NiCoB₂ (space group P4/mmm, no. 123) by DFT-PBE → mean atomic volume 7.8 Å3/atom
MoNb₂TiN₄ (space group P3m1, no. 156), -1% (112̄0) biaxial strain by DFT-r2SCAN → a-axis length 2.891 Å, c lattice constant 11.22 Å, volumetric mass density 7.821 g/cm^3, average nearest-neighbor distance 2.161 Å, minimum first-shell coordination distance d_min of Ti 2.137 Å, first-shell Ti bond distance (max.) 2.157 Å
Cu₃NaS₂ (space group C2/m, no. 12) by PET-MAD-S 1.6 (machine-learned potential) → lowest optical phonon frequency at Γ (imaginary shown as negative) 22.11 cm⁻¹
Sn₈AuPd (space group C222, no. 21), +3% (100) biaxial strain by DFT-PBE → mean atomic volume 26.2 Å3/atom
Ni3S2 (space group R32) by MACE-MPA-0 (machine-learned potential) → mean atomic volume 13.4 Å3/atom; vs lab value: volume = 13.60 Å³/atom (diffraction)
columbite titanium dioxide, -0.5% (001) biaxial strain by Buckingham (force field) → mean atomic volume 9.9 Å3/atom; vs lab value: unstrained TiO2 (P42/mnm): volume = 10.41 Å³/atom (diffraction)
AlInN₂ (space group P3m1, no. 156) by DFT (LDA) → mean atomic volume 12.7 Å3/atom
Ga₂In₃As₅ (space group I4̄m2, no. 119), -1% (100) biaxial strain by CHGNet 0.3.0 (machine-learned potential) → mean atomic volume 27.1 Å3/atom